{"compound": "monoclinic Pd11Ni3Sb2", "space_group": "C2/m, no. 12", "method": "r2SCAN", "atomic volume [Å^3/atom]": 14.7}
{"compound": "monoclinic AuBO2", "space_group": "P21/c, no. 14", "system": "non-spin-polarized", "method": "r²SCAN+rVV10", "formation energy [eV per atom]": -1.49}
{"compound": "B2Sb", "space_group": "C2/m", "system": "no spin", "method": "r²SCAN+rVV10", "atomic volume [Å^3/atom]": 15.6}
{"compound": "trigonal Ni2MnYAs2", "space_group": "P-3m1, no. 164", "method": "r2SCAN", "compression modulus [GPa]": 123}
{"compound": "rhombohedral AlRu4MnB2", "space_group": "R-3m, no. 166", "method": "r2SCAN", "maximum on-site magnetic moment [Bohr magnetons]": 3.52, "μ0M [T]": 0.00, "magnitude of the spin polarisation of the Fermi-level density of states [%]": 0.00, "FM stabilisation energy against the most favourable competing order [meV per magnetic atom]": -140}
{"compound": "triclinic SiN2O7", "space_group": "P-1, no. 2", "method": "r²SCAN+rVV10", "crystallographic density Dx [g/cm^3]": 2.17, "E_hull (compound itself excluded from the hull) [meV/atom]": 21, "energy of cohesion [eV per atom]": 4.48}
{"compound": "monoclinic Fe6Mn4O15", "space_group": "C2/c, no. 15", "method": "r²SCAN+U", "crystallographic density Dx [g/cm^3]": 5.19, "E_hull (compound itself excluded from the hull) [meV/atom]": 31}
{"compound": "monoclinic TcCuO3", "space_group": "Cc, no. 9", "method": "r²SCAN+U", "formation energy [eV per atom]": -1.29}
{"compound": "tetragonal Pd3NdH4", "space_group": "P4mm, no. 99", "method": "r²SCAN+rVV10", "remark": "4f moments left out", "net spin moment [μB per atom]": 0.00}
{"compound": "orthorhombic ordered Hg0.5Cd0.5O", "space_group": "Pnnm, no. 58", "system": "(121) slab", "method": "r²SCAN+rVV10", "surface energy per unit area [J/m²]": 0.85}
{"compound": "YW4B", "space_group": "P6/mmm", "method": "r2SCAN", "atomic volume [Å^3/atom]": 17.0}
{"compound": "pyrochlore yttrium ruthenate", "method": "HSE06", "calculated minimum direct energy gap [eV]": 1.79}
{"compound": "tetragonal BaS3 (barium trisulfide)", "space_group": "P4bm, no. 100", "method": "HSEsol", "atomic volume [Å^3/atom]": 24.1, "measured": "BaS3 (P21212): volume = 24.16 Å³/atom (diffraction)"}
{"compound": "orthorhombic NbCaO3F", "space_group": "Pna21, no. 33", "method": "HSE06", "net spin moment [μB per atom]": 0.00}
{"compound": "orthorhombic SnGa2MgO6", "space_group": "Pna21, no. 33", "method": "r2SCAN", "formation energy [eV per atom]": -2.19}
{"compound": "orthorhombic Ni5Sr15O24", "space_group": "Pmmm, no. 47", "method": "r2SCAN", "remark": "the magnetic order is undecided", "maximum on-site magnetic moment [Bohr magnetons]": 0.72, "μ0M [T]": 0.05, "magnitude of the spin polarisation of the Fermi-level density of states [%]": 58, "FM stabilisation energy against the most favourable competing order [meV per magnetic atom]": 0.0}
{"compound": "trigonal WNF", "space_group": "P-3, no. 147", "method": "r2SCAN", "atomic volume [Å^3/atom]": 11.9}
{"compound": "Ni8Sn", "space_group": "I4/mmm", "system": "(110) surface", "method": "PBEsol", "surface energy per unit area [J/m²]": 2.06}
{"compound": "cubic AlFeNaH6", "space_group": "F-43m, no. 216", "method": "r2SCAN", "compression modulus [GPa]": 76}
{"compound": "orthorhombic ordered K0.75Li0.25Ge", "space_group": "Pnma, no. 62", "method": "r2SCAN", "crystallographic density Dx [g/cm^3]": 2.95, "E_hull (compound itself excluded from the hull) [meV/atom]": -3, "energy of cohesion [eV per atom]": 2.78}
{"compound": "triclinic CoNiCs2O4", "space_group": "P-1, no. 2", "method": "r²SCAN+U", "maximum on-site magnetic moment [Bohr magnetons]": 2.67, "μ0M [T]": 0.00, "FM stabilisation energy against the most favourable competing order [meV per magnetic atom]": -287}
{"compound": "tetragonal TiAl2S4", "space_group": "P4122, no. 91", "method": "r²SCAN+rVV10", "net spin moment [μB per atom]": 0.00}
{"compound": "hexagonal Zr9C", "space_group": "P63/mmc, no. 194", "method": "r2SCAN", "net spin moment [μB per atom]": 0.00}
{"compound": "tetragonal CoMn2Ge", "space_group": "I-4m2, no. 119", "method": "r2SCAN", "formation energy [eV per atom]": -0.15}
{"compound": "monoclinic ZnReNb4Si9", "space_group": "C2, no. 5", "method": "r2SCAN", "formation energy [eV per atom]": -0.43}
{"compound": "tetragonal PdCoV", "space_group": "I4mm, no. 107", "system": "non-spin-polarized", "method": "r2SCAN", "crystallographic density Dx [g/cm^3]": 9.39, "energy of cohesion [eV per atom]": 4.54, "electronic density of states at the Fermi level N(EF) [per eV per atom]": 0.611}
{"compound": "triclinic Al2Ge2O7", "space_group": "P1, no. 1", "method": "PBEsol", "crystallographic density Dx [g/cm^3]": 4.73, "E_hull (compound itself excluded from the hull) [meV/atom]": 58}
{"compound": "tetragonal BeNiCo4Fe2", "space_group": "P4/mmm, no. 123", "system": "(100) slab", "method": "r2SCAN", "surface energy per unit area [J/m²]": 2.45}
{"compound": "orthorhombic Ti3BC", "space_group": "Cmcm, no. 63", "method": "r2SCAN", "net spin moment [μB per atom]": 0.00}
{"compound": "rhombohedral V6Ti5O16", "space_group": "R-3m, no. 166", "method": "r²SCAN+U", "remark": "the magnetic order is undecided", "maximum on-site magnetic moment [Bohr magnetons]": 2.01, "μ0M [T]": 0.15, "magnitude of the spin polarisation of the Fermi-level density of states [%]": 100}
{"compound": "hexagonal CoMn3Ti2", "space_group": "P63/mmc, no. 194", "method": "r2SCAN", "crystallographic density Dx [g/cm^3]": 6.21, "energy of cohesion [eV per atom]": 4.14, "electronic density of states at the Fermi level N(EF) [per eV per atom]": 0.737}
{"compound": "rhombohedral MoFeO3", "space_group": "R3c, no. 161", "method": "r²SCAN+U", "calculated minimum direct energy gap [eV]": 1.73}